Sr2N (R-3m), on the lattice of Ba2N | LDA (VWN) | calculated band gap Eg 0.00 eV
GeSi5N8 (Pm), +3% uniaxial strain along [010], other dimensions held | mBJ | calculated band gap Eg 4.68 eV
ScCrO3 (R3c), no spin | DFT-PBE | calculated band gap Eg 0.00 eV
HfNb3Si4 (Pm, monoclinic), +2.4% [100] uniaxial strain | DFT-PBEsol | calculated band gap Eg 0.00 eV
CdF2 (P42/mnm, tetragonal), +2.4% biaxial strain parallel to (001), zero out-of-plane strain | DFT-PBE | calculated band gap Eg 2.91 eV [expt.: unstrained CdF2 (Fm-3m): band gap = 7.8 eV (an indirect gap, at an unstated temperature)]
Ba2PbZr3O9 (P4/mmm, tetragonal) | mBJ | calculated band gap Eg 4.17 eV
In2Ga2Sb3P (R3m) | PBE+D3 | calculated band gap Eg 0.00 eV
ScLuGa2O6 (P-3m1, trigonal) | WC | calculated band gap Eg 2.31 eV
RuNiAl3 (I4mm, tetragonal), pressurized to 7.5 GPa | WC | calculated band gap Eg 0.00 eV
CuPt-ordered GaAlAs2, +1.5% [0001] uniaxial strain | GW (G0W0@PBE) | calculated band gap Eg 1.64 eV
TiNbS4 (P21/c, monoclinic) | DFT-PBEsol | calculated band gap Eg 0.00 eV
LaScO3 (R-3c, rhombohedral), lattice parameters set to LaAlO3 values | LDA (VWN) | calculated band gap Eg 4.39 eV [expt.: unstrained LaScO3 (Pnma): band gap = 6.0 eV (onset of optical conductivity)]
HfTi3AlN3 (P-3m1, trigonal) | DFT-PBEsol | calculated band gap Eg 0.00 eV
Ti2YScO6 (P3m1), at 6 GPa | DFT-PBEsol | calculated band gap Eg 0.00 eV
KI3 (I4/mmm, tetragonal) | PBEsol+D3(BJ) | calculated band gap Eg 0.00 eV
NaLiNb2O6 (R3, rhombohedral), pressurized to 2 GPa | revPBE | calculated band gap Eg 3.23 eV
Ge3Si3N8 (P-6, hexagonal), +3% [0001] uniaxial strain | PBE0@PBE | calculated band gap Eg 5.14 eV
Pb4SOSeTe (Pm, monoclinic) | HSE06@PBE | calculated band gap Eg 1.30 eV
GaB2As3 (Imm2, orthorhombic) | HSE06@PBE | calculated band gap Eg 1.18 eV
ScPS4 (I-4) | HSE03 | calculated band gap Eg 2.40 eV
InScNP (P3m1), +2.25% biaxial strain in the (0001) plane | GW (G0W0@PBE) | calculated band gap Eg 2.09 eV
SnZnSe2 (P-6m2) | HSEsol | calculated band gap Eg 0.60 eV
TaVN2 (P4/mmm, tetragonal), pressurized to 5 GPa | PW91 | calculated band gap Eg 0.00 eV
Sc3Ga2N5 (I4/mmm) | DFT-PBEsol | calculated band gap Eg 0.38 eV
Ga4Al2P3As3 (P3m1, trigonal), [11-20] axis strained by +1%, remaining dimensions unchanged | HSE06@PBE | calculated band gap Eg 1.50 eV
LaVO2S (P4/mmm), at 8 GPa | DFT-PBEsol | calculated band gap Eg 0.00 eV
Ba2SrTi3O9 (P4/mmm, tetragonal), -1% [001] uniaxial strain | DFT-PBE | calculated band gap Eg 1.78 eV
ZrMoSiGe (Pmm2), on the lattice of ZrTiSiGe | BLYP | calculated band gap Eg 0.00 eV
zinc-blende GaP (F-43m) | PBE+SOC | calculated band gap Eg 1.55 eV [expt.: band gap = 2.25 eV (p-type)]
HfSiO4 (P-6m2, hexagonal), -3% isotropic strain within the (0001) plane | HSE06@PBE | calculated band gap Eg 6.17 eV [expt.: unstrained HfSiO4 (amorphous): band gap = 6.0 eV]
Hg2O (Pn-3m), on the lattice of Ag2O | DFT-PBE | calculated band gap Eg 0.00 eV
GaAlAsP (Cm, monoclinic), +3% [100] uniaxial strain | DFT-r2SCAN | calculated band gap Eg 1.66 eV